When hexagonal Sm₃CuSiS₇ (space group P6₃) is calculated with DFT (r2SCAN), the volume is 21.0 Å³ per atom.

When BiVSbO6 (space group C2/c) is calculated with r²SCAN+U, the volume is 12.9 Å³ per atom.

As measured, AgVO3 (C2/c) has a volume of 14.08 Å³/atom (diffraction). We ran DFT (r2SCAN) on alpha-silver vanadium trioxide (space group C2/c) and found that its volume is 14.4 Å³ per atom.

When LiInO2 (space group I41/amd) is calculated with DFT (r2SCAN), the volume is 10.9 Å³ per atom.

We ran r²SCAN+U on triclinic Ca₃CoRhO₆ (space group P1̄) and found that its volume is 11.9 Å³ per atom.

When rhombohedral Na₃VO₄·3H₂O (space group R3) is calculated with DFT (r2SCAN), the volume is 9.3 Å³ per atom.

When tetragonal AlTiTaO₆ (space group P4₂nm) is calculated with DFT (r2SCAN), the volume is 10.3 Å³ per atom.

In experiments on ThOTe (P4/nmm), the volume is 21.27 Å³/atom (100 K, diffraction). We ran DFT (r2SCAN) on ThOTe (space group P4/nmm) and found that its volume is 24.4 Å³ per atom.